Simulation summary

tetragonal SnIn2La in P4/mmm, under biaxial strain of +1% in the (110) plane
functional: DFT (PBE)
strain normal to the (110) plane: -0.715 %

orthorhombic PdPtSi2 in Pmn21, at a pressure of 12 GPa
functional: DFT (PBE)
volume: 14.3 Å³ per atom

ReWSSe3, nanosheet, biaxially strained in plane by +3%
functional: DFT (PBEsol)
density of states within about 0.2 eV of the Fermi level: 0.523 states/eV per atom
energy relative to the unstrained cell: 18.23 meV/atom
mean in-plane stress, positive in tension: 3.120 N/m

trigonal PbCuNi2 in P3m1
functional: PET-OMat-S (machine-learned potential)
lowest optical phonon at the zone centre (negative if imaginary): 23.42 cm⁻¹

hexagonal CaSrO2 in P-6m2, under uniaxial strain of +2% in the [1-100] direction
functional: DFT (PBEsol)
mean transverse strain: -0.459 %

LiNbO3-type MgSiO3, under biaxial strain of -2.4% in the (0001) plane
functional: rigid-ion Morse (force field)
volume: 8.6 Å³ per atom
measured: unstrained MgSiO3 (Pbca): volume 10.40 Å³/atom (diffraction)

orthorhombic Mo2W2Nb in Fmm2, under biaxial strain of +1.5% in the (001) plane
functional: DFT (PBEsol)
density of states within about 0.2 eV of the Fermi level: 0.485 states/eV per atom
energy relative to the unstrained cell: 9.156 meV/atom
mean in-plane stress, positive in tension: 6.279 GPa

NaLi3S2 in Fd-3m
functional: HSE06@PBE
calculated smallest direct gap: 4.404 eV

ε-FeSi
functional: WC
longitudinal speed of sound in a polycrystal: 7.911 km/s
transverse speed of sound in a polycrystal: 4.580 km/s
elastic Debye temperature: 685.4 K
measured: Debye temperature 680 K (B20, from elastic constants)

tetragonal GaPb2SbO6 in P4/mmm
functional: DFT (LDA)
bulk modulus: 173 GPa

monoclinic TiCrAgS4 in P2/m, same cell size and shape as AgCrHfS4
functional: DFT (PBEsol)
remark: doubtful
density of states within about 0.2 eV of the Fermi level: 0.118 states/eV per atom
spin polarisation near the Fermi level: 25.26 %

trigonal GaIn3Te2Se2 in P3m1, under biaxial strain of -1.6% in the (0001) plane
functional: PBE+D3(BJ)
volume: 30.1 Å³ per atom

orthorhombic Ti2HfO6 in C222
functional: SevenNet-l3i5 (machine-learned potential)
lowest optical phonon at the zone centre (negative if imaginary): 17.78 cm⁻¹

monoclinic SnGe2SiO8 in C2
functional: MACE-MPA-0 (machine-learned potential)
remark: without LO-TO splitting
highest zone-center phonon: 988 cm⁻¹

orthorhombic TiZr2HfN4 in F222
functional: DFT (PBEsol)
density of states within about 0.4 eV of the Fermi level: 0.360 states/eV per atom
energy relative to the I4/mmm order: -2.753 meV/atom

rhombohedral Sb, under biaxial strain of +1.2% in the (0001) plane
functional: DFT (PBEsol)
lowest optical phonon at the zone centre (negative if imaginary): 78.51 cm⁻¹

MnCoS in F-43m
functional: DFT (PBE)
density of states within about 0.4 eV of the Fermi level: 0.644 states/eV per atom
spin polarisation near the Fermi level: 94.31 %
largest spin moment on one atom: 3.199 μB

orthorhombic MoWO6 in Pmm2
functional: PET-OMat-S (machine-learned potential)
lowest optical phonon at the zone centre (negative if imaginary): -278.2 cm⁻¹

La2ScAlS6 in P4/mmm
functional: DFT (r2SCAN)
density: 4.143 g/cm³
mean distance to the nearest neighbour: 2.540 Å
lattice constant a: 4.799 Å
lattice constant c: 9.438 Å
mean distance from the S site to its first shell of neighbours: 2.370 Å

tetragonal CuAgCeGe2 in I-4m2, under biaxial strain of -1% in the (001) plane
functional: DFT (PBEsol)
magnetic moment: 0.15 μB per atom

GaInS2, nanosheet, uniaxial strain of +1% parallel to the shortest primitive vector
functional: DFT (PBE)
remark: doubtful
shortest distance from Ga to its first shell of neighbours: 2.335 Å

tetragonal SmSbTe in P4/nmm, under biaxial strain of +1% in the (110) plane
functional: DFT (PBE)
density of states within about 0.2 eV of the Fermi level: 2.493 states/eV per atom
spin polarisation near the Fermi level: 78.54 %
largest spin moment on one atom: 5.333 μB
energy relative to the unstrained cell: 1.699 meV/atom
mean in-plane stress, positive in tension: 0.956 GPa

rhombohedral Ga4Fe6Li in R-3m, under biaxial strain of -1.5% in the (0001) plane
functional: DFT (PBEsol)
volume: 12.4 Å³ per atom

trigonal HfLi2N2 in P-3m1
functional: DFT (PBE)
volume: 10.0 Å³ per atom